{"formula": "tetragonal BaBiSe2F", "sg": "P4/nmm, tetragonal", "case": "+0.5% uniaxial strain parallel to [110]", "xc": "PBEsol", "volume [Å³ per atom]": 26.6}
{"formula": "wurtzite LiBr", "sg": "P63mc", "xc": "PET-OMAD-S (machine-learned potential)", "volume [Å³ per atom]": 24.5, "measured": "LiBr (Fm-3m): volume 20.81 Å³/atom (diffraction)"}
{"formula": "monoclinic CuF3 (copper(III) fluoride)", "sg": "C2/m, monoclinic", "xc": "MACE-MPA-0+D3(BJ) (machine-learned potential)", "volume [Å³ per atom]": 12.9}
{"formula": "tetragonal CaRuC", "sg": "P4/nmm, tetragonal", "xc": "r²SCAN", "volume [Å³ per atom]": 19.0}
{"formula": "triclinic C7H5Br2NO2", "sg": "P-1, triclinic", "case": "under 3 GPa", "xc": "rVV10", "volume [Å³ per atom]": 10.5, "measured": "C7H5Br2NO2 (P-1) at ambient pressure: volume 12.35 Å³/atom (293 K, diffraction)"}
{"formula": "HfTiSSe3", "sg": "Pm", "xc": "rev-vdW-DF2", "volume [Å³ per atom]": 22.5}
{"formula": "trigonal CdZrF6 (cadmium hexafluorozirconate)", "sg": "P-31c, trigonal", "xc": "r²SCAN", "volume [Å³ per atom]": 15.8}
{"formula": "tetragonal YMn2GeSi", "sg": "I4mm, tetragonal", "xc": "r²SCAN", "remark": "doubtful", "volume [Å³ per atom]": 16.4}
{"formula": "trigonal Sr3Ag2Zn2Sb4", "sg": "P-3m1, trigonal", "xc": "PBEsol", "volume [Å³ per atom]": 27.2}
{"formula": "tetragonal BaAgTeF", "sg": "P4/nmm, tetragonal", "xc": "SOGGA", "volume [Å³ per atom]": 23.4}
{"formula": "trigonal Ti6In2O", "sg": "P-3m1, trigonal", "case": "input structure in space group P-3m1", "xc": "MACE-MPA-0 (machine-learned potential)", "volume [Å³ per atom]": 16.4}
{"formula": "cubic Kr (krypton)", "sg": "Fm-3m, cubic", "case": "+2% isotropic strain within the (111) plane", "xc": "HSE06+D3", "volume [Å³ per atom]": 56.2}